YbB12 (Fm-3m) by r2SCAN meta-GGA => formation energy -0.23 eV atom⁻¹
CrV2Te4 (Cm) by r2SCAN+rVV10 => formation energy -0.55 eV atom⁻¹
orthorhombic Nb<sub>3</sub>B<sub>3</sub>C (Cmcm) by r2SCAN meta-GGA => formation energy -0.78 eV atom⁻¹
orthorhombic perovskite SrHfO<sub>3</sub> (Pnma) by r2SCAN+rVV10 => formation energy -3.74 eV atom⁻¹; vs observed: formation enthalpy -1784 kJ/mol (298 K, Kubaschewski's thermochemical tables)